{"formula": "CsAgSc2S4", "sg": "R-3m, no. 166", "xc": "r2SCAN+rVV10", "net magnetization [μB per atom]": 0.0}
{"formula": "Ag3VO4", "sg": "P-43n, no. 218", "xc": "r2SCAN meta-GGA", "volume per atom [Å³ per atom]": 14, "observed": "Ag3VO4 (C2/c): volume 14.58 Å³/atom (100 K, diffraction)"}
{"formula": "NaLiGeO3", "sg": "C2/m, no. 12", "xc": "r2SCAN meta-GGA", "theoretical density [g/cm³]": 4.43, "decomposition energy ΔE_d (compound minus competing phases) [meV atom⁻¹]": 30, "cohesive energy [eV/atom]": 4.52}
{"formula": "Li3Mn2CAs2", "sg": "C2/m", "xc": "r2SCAN meta-GGA", "net magnetization [μB per atom]": 0.0}
{"formula": "Nb3Ni7B2", "sg": "R-3m, no. 166", "xc": "r2SCAN meta-GGA", "volume per atom [Å³ per atom]": 11}
{"formula": "Re2NiOs", "sg": "Ama2, no. 40", "xc": "r2SCAN meta-GGA", "G [GPa]": 183, "tensile modulus [GPa]": 471}
{"formula": "ScNi3Be", "sg": "Pm-3m, no. 221", "xc": "r2SCAN meta-GGA", "volume per atom [Å³ per atom]": 12}
{"formula": "Ti4SiSb2", "sg": "I4/mcm", "xc": "GGA-PBE", "theoretical density [g/cm³]": 5.89, "cohesive energy [eV/atom]": 5.07, "N(E_F) [per eV per atom]": 1.02}
{"formula": "ThSn2Te4", "sg": "I-42d, no. 122", "xc": "r2SCAN+rVV10", "net magnetization [μB per atom]": 0.0}
{"formula": "CsAg3TiO4", "sg": "P-43m", "xc": "r2SCAN+rVV10", "volume per atom [Å³ per atom]": 20}
{"formula": "NaVTeO6", "sg": "P3, no. 143", "xc": "r2SCAN meta-GGA", "theoretical density [g/cm³]": 4.34, "decomposition energy ΔE_d (compound minus competing phases) [meV atom⁻¹]": 37, "cohesive energy [eV/atom]": 4.56}
{"formula": "U4Tc7Ge6", "sg": "Im-3m, no. 229", "xc": "GGA-PBE", "net magnetization [μB per atom]": 0.1}
{"formula": "SrCaPb", "sg": "Pnma, no. 62", "xc": "HSE06 hybrid DFT", "calculated bandgap [eV]": 0.6}
{"formula": "TlI", "sg": "Cmcm", "xc": "an optimally tuned hybrid (PBE-based)", "tuned short-range exact-exchange admixture [%]": 36.2, "spatial spread of the Wannier orbital on which the hybrid functional is tuned [Å²]": 4.88}
{"formula": "Na2ZrF6", "sg": "Fddd", "xc": "r2SCAN meta-GGA", "volume per atom [Å³ per atom]": 14, "observed": "Na2ZrF6 (P21/c): volume 13.34 Å³/atom (diffraction)"}
{"formula": "CsPaSe3", "sg": "Pnma", "xc": "r2SCAN+rVV10", "volume per atom [Å³ per atom]": 34}